Calculated properties

Q: What does r2SCAN+rVV10 give for CaCs2H4 (I4/mmm, No. 139)?
A: The mean atomic volume is 22.7 A^3/atom.

Q: What does r2SCAN give for NbGaPb2O6 (R3m, No. 160)?
A: The electron DOS mass is 3.22 m_e, the minimum directional electron effective mass is 1.43 m_e, the heaviest principal electron mass is 1.52 m_e, the CB to CB+1 separation ΔE at the CBM k-point is 0.00 eV, the hole density-of-states effective mass is 1.47 m_e and the minimum eigenvalue of the hole effective-mass tensor is 0.88 m_e.

Task: estimate the r2SCAN result for CaNbO3 (Pnma) (wavelength: 633, thickness: 10).
Answer: a* 53, b* 27, CIE 1976 a,b chroma 59, solar-weighted absorptance of a planar surface 48 %, light transmittance τ_v of a layer of thickness 10 nm under daylight illumination 96 % and bandwidth of hyperbolic dispersion 0.00 eV

Q: What does r2SCAN+rVV10 give for CsNa2CuO2 (I4/mmm)?
A: The pressure dependence of the mean index of refraction d⟨n⟩/dP is 10.15 10⁻³ per GPa, the maximum acousto-optical figure of merit n⁶p²/(ρv³) for longitudinal sound waves is 13.71 10⁻¹⁵ s³/kg and the maximum n⁷p²/(ρv) for Brillouin scattering is 266.6 10⁻⁹ m² s/kg.

Task: estimate the HSE06 result for kesterite copper zinc germanium sulfide (I-4, No. 82).
Answer: calculated E_g (direct) 1.95 eV
Experimentally, Cu2ZnGeS4 (I-4) has a band gap of 2.11 eV (10 K, optical transmission).

Q: What does HSE06 give for CsPHF5 (P1, No. 1)?
A: The calculated energy gap is 9.33 eV.

Task: estimate the r2SCAN+rVV10, from the optical spectrum result for SnZnPt (Pnma, No. 62).
Answer: plasma frequency ω_p of the free electrons 5.98 eV

Task: estimate the r2SCAN+rVV10 result for InRbBr2 (P4/nmm, No. 129).
Answer: formation energy -1.33 eV per atom

Q: What does linear response in PBEsol give for Ti2NH (P3m1, No. 156)?
A: The λ_e-ph is 0.18.

Task: estimate the r2SCAN+rVV10 result for Mo2RbSbO8 (P2/c, No. 13).
Answer: mean atomic volume 15.8 A^3/atom

Task: estimate the Boltzmann equation in PET-MAD (on a structure that the potential relaxed and DFT didn't) result for chalcopyrite CuAlS2 (I-42d) (temperature: 300).
Answer: mean free path above which phonons carry half of the heat at 300 K (Boltzmann transport, machine-learned potential) 193.0 nm

Q: What does DD-r2SCANH with spin-orbit coupling give for LiRb2TeI (P4/nmm, No. 129)?
A: The bandgap difference (lowest direct − fundamental, DD-r2SCANH) is 0.00 eV.

Task: estimate the r2SCAN result for rhombohedral BaBiO3 (R-3).
Answer: calculated energy gap 0.36 eV

Q: What does r2SCAN give for Ca3N (P-3m1, No. 164)?
A: The formation energy is -0.64 eV per atom.

Q: What does r2SCAN give for PtBa3N (Cmcm, No. 63)?
A: The net magnetization is 0.14 μB per atom.

Task: estimate the Boltzmann transport with scattering in proportion to the density of states (r2SCAN's bands fitted to HSE06's, with spin-orbit coupling) result for Au3K3Sb2 (R-3m, No. 166) (temperature: 600, bands: hse06, doping: 20).
Answer: S (n-type, 10²⁰ cm⁻³, 600 K, τ ∝ 1/DOS) -66 μV/K and Seebeck coefficient at 600 K and a hole concentration of 10²⁰ cm⁻³ (scattering rate proportional to the DOS) 78 μV/K

Task: estimate the r2SCAN result for Ca3Sb5AsO18 (P321, No. 150).
Answer: mean atomic volume 12.3 A^3/atom

Q: What does r2SCAN give for AlBeCoTi (F-43m, No. 216)?
A: The calculated E_g (direct) is 1.26 eV.

Q: What does r2SCAN+rVV10 give for PdBiSe (P213, No. 198)?
A: The formation energy is -0.42 eV per atom.

Task: estimate the r2SCAN result for C15 Ni2Y.
Answer: formation energy -0.37 eV per atom

Q: What does r2SCAN+rVV10 give for MgHfCr4Ga2 (P4/mmm)?
A: The mean atomic volume is 15.8 A^3/atom.

Task: estimate the HSE06 result for TaBiSrBaO6 (P21, No. 4).
Answer: calculated energy gap 4.93 eV

Task: estimate the HSE06 result for V2BiSmO8 (I-4, No. 82) (remark: 4f levels left out).
Answer: calculated energy gap 3.81 eV

Q: What does PBEsol, for the best-conducting or the mean polarisation give for Nb2SrBaO6 (Fm-3m, No. 225) (wavelength: 633, thickness: 10)?
A: The energy ħω_pl of the lowest plasma resonance (highest-conductivity or mean polarisation) is 2.09 eV.

Q: What does r2SCAN give for W3CuO9 (P4/mmm, No. 123)?
A: The density ρ is 7.30 g/cc, the E_compound − E_competing phases is 217 meV atom⁻¹, the cohesive energy E_c is 6.02 eV per atom and the DOS at the Fermi level is 0.23 per eV per atom.

Q: What does HSE06 give for GaBaSbO (Pmc21, No. 26)?
A: The calculated E_g (direct) is 1.64 eV and the calculated fundamental gap including spin–orbit effects is 1.50 eV.

Q: What does a learned potential, Reuss's bound at 300 K, on a structure that the potential relaxed and DFT didn't give for Pd5RbP3 (Cmcm, No. 63)?
A: The MLFF Reuss bound on the bulk modulus at T = 300 K is 88 GPa.

Q: What does r2SCAN+rVV10 give for HfBa3O5 (P4/mmm, No. 123)?
A: The density ρ is 6.97 g/cc, the E_compound − E_competing phases is 13 meV atom⁻¹ and the cohesive energy E_c is 6.40 eV per atom.

Q: What does r2SCAN+rVV10 give for PbIn4SrTe2 (Cmcm, No. 63)?
A: The mean atomic volume is 31.1 A^3/atom.

Q: What does r2SCAN give for Li2BiSb (Fm-3m)?
A: The calculated energy gap is 0.00 eV.

Task: estimate the r2SCAN result for Mg6COF6 (Fm-3m, No. 225).
Answer: calculated energy gap 1.95 eV

Q: What does HSE06 give for Ca3SiO (P63/mmc, No. 194)?
A: The calculated E_g (direct) is 1.30 eV and the density ρ is 2.57 g/cc.
In the lab, Ca3SiO (Pnma) shows a band gap of 0.87 eV (powder, diffuse reflectance).